Calculated properties

Task: estimate the PET-MAD-S 1.6 (machine-learned potential) result for Ag5Al in P4/mmm (remark: without LO-TO splitting).
Answer: highest zone-center phonon 243 cm-1

Q: What does PET-MAD-S 1.6+D3(BJ) (machine-learned potential) give for IrTeBr in P3m1 (on the lattice of IrTeCl) (remark: without LO-TO splitting)?
A: The highest zone-center phonon is 232 cm-1.

Task: estimate the GAM result for Cu2ZnSnSe4 in I-42m (remark: without LO-TO splitting).
Answer: highest zone-center phonon 205 cm-1
In the lab, Cu2ZnSnSe4 (I-4) shows a highest zone-centre phonon of 236 cm⁻¹ (powder, Raman).

Task: estimate the SevenNet-0 (machine-learned potential) result for MnIrCoPb in F-43m (12 GPa) (remark: without LO-TO splitting).
Answer: highest zone-center phonon 190 cm-1

Q: What does MACE-MPA-0 (machine-learned potential) give for WPtHg in P4/nmm (fixed WPtAg cell) (remark: without LO-TO splitting)?
A: The highest zone-center phonon is 193 cm-1.

Task: estimate the HISS result for V2NbFe in Fm-3m (remark: without LO-TO splitting).
Answer: highest zone-center phonon 274 cm-1

Q: What does r2SCAN+D3(BJ) give for Zr3S4Se2 in C2/m (fixed Sn3S4Se2 cell) (remark: without LO-TO splitting)?
A: The highest zone-center phonon is 320 cm-1.

Q: What does r2SCAN meta-GGA give for Rb2InSbTe4 in P2/m (remark: without LO-TO splitting)?
A: The highest zone-center phonon is 157 cm-1.

Q: What does r2SCAN meta-GGA give for ScIr2Ga in Fm-3m ((110) plane strained biaxially by -1%) (remark: without LO-TO splitting)?
A: The highest zone-center phonon is 301 cm-1.

Q: What does PET-OMat-S (machine-learned potential) give for In6GaP3As4 in R3m (remark: without LO-TO splitting)?
A: The highest zone-center phonon is 327 cm-1.

Q: What does DFT (PBEsol) give for BaTi2O5 in Pmmn (remark: without LO-TO splitting)?
A: The highest zone-center phonon is 892 cm-1.
In the lab, BaTi2O5 (C2) shows a highest zone-centre phonon of 881.5 cm⁻¹ (confocal Raman).

Task: estimate the DFT (PBEsol) result for RuIn3 in P42/mnm (+2.4% biaxial strain in the (110) plane) (remark: without LO-TO splitting).
Answer: highest zone-center phonon 257 cm-1